{"compound": "CaC2-type cerium dicarbide", "method": "GGA-PBEsol", "mean atomic volume [Å^3/atom]": 14.3, "experimental value": "volume = 16.21 Å³/atom (diffraction)"}
{"compound": "vaesite (nickel disulfide)", "method": "GGA-PBEsol", "shear modulus (isotropic average) [GPa]": 49.2, "effective isotropic Young modulus Y [GPa]": 130, "Poisson coefficient ν in the isotropic approximation": 0.321, "elastic stiffness coefficient c11 [GPa]": 172, "elastic stiffness coefficient c12 [GPa]": 96.3, "elastic stiffness coefficient c13 [GPa]": 96.3}
{"compound": "parascandolaite (potassium magnesium trifluoride)", "system": "on the r2SCAN structure", "method": "RPA", "bulk modulus B [GPa]": 78, "experimental value": "bulk modulus = 75.1 GPa (adiabatic)"}
{"compound": "rutile-type osmium dioxide", "method": "r2SCAN+rVV10", "a-axis lattice constant [Å]": 4.452, "lattice constant c [Å]": 3.192, "experimental value": "a = 4.51, c = 3.19 Å (tetragonal)"}
{"compound": "molybdenum borocarbide (Mo2BC)", "space_group": "Cmcm, orthorhombic", "method": "HSEsol", "bulk modulus B [GPa]": 370}
{"compound": "dicalcium cuprate (Ca2CuO3)", "space_group": "Immm, orthorhombic", "method": "r²SCAN", "formation energy per atom [eV atom⁻¹]": -2.42}
{"compound": "AlB2-type zirconium diboride", "space_group": "P6/mmm, hexagonal", "method": "SCAN", "bulk modulus B [GPa]": 244, "experimental value": "bulk modulus = 215 GPa (AlB2 type)"}
{"compound": "Lu", "space_group": "P63/mmc", "method": "rVV10", "mean atomic volume [Å^3/atom]": 28.7, "experimental value": "volume = 29.69 Å³/atom (diffraction)"}
{"compound": "rock-salt silver(I) bromide", "method": "optB86b-vdW", "v_L [km s⁻¹]": 3.04, "shear sound velocity [km s⁻¹]": 1.24, "Debye temperature (Θ_D) [K]": 141, "experimental value": "longitudinal speed of sound = 2.9 km/s, Debye temperature = 144 K (298 K, calorimetric, fitted to room-temperature data)"}
{"compound": "lanthanum orthoferrite (LaFeO3)", "method": "PBE+D3", "mean atomic volume [Å^3/atom]": 12.2, "experimental value": "volume = 12.14 Å³/atom (275 K, diffraction)"}
{"compound": "La4310 (La4Ni3O10)", "space_group": "Cmce, orthorhombic", "method": "BLYP", "calculated bandgap [eV]": 0.15}
{"compound": "Li2WO3(TeO3)", "space_group": "P2_1/c, monoclinic", "method": "HSE06+D3", "mean atomic volume [Å^3/atom]": 11.6, "experimental value": "volume = 12.21 Å³/atom (293 K, diffraction)"}
{"compound": "B1 ytterbium arsenide", "method": "LDA", "mean atomic volume [Å^3/atom]": 22.2, "experimental value": "volume = 23.12 Å³/atom (diffraction)"}
{"compound": "silver(I) tungstate (Ag2WO4)", "space_group": "Pnn2, orthorhombic", "system": "on the r2SCAN structure", "method": "PBE0", "calculated bandgap [eV]": 3.64, "experimental value": "optical gap = 3.22 eV (at an unstated temperature, on a commercial sample)"}
{"compound": "K3GdF6", "space_group": "P2_1/c, monoclinic", "method": "AM05", "a-axis lattice constant [Å]": 6.396, "lattice parameter b [Å]": 6.630, "lattice constant c [Å]": 11.111, "β [degrees]": 124.28, "experimental value": "a = 6.376, b = 6.592 Å (single crystal, single-crystal X-ray diffraction, on the paper's own axes)"}
{"compound": "C15 NbCo2", "space_group": "Fd-3m, cubic", "method": "r²SCAN", "mean atomic volume [Å^3/atom]": 13.0, "experimental value": "volume = 12.95 Å³/atom (diffraction)"}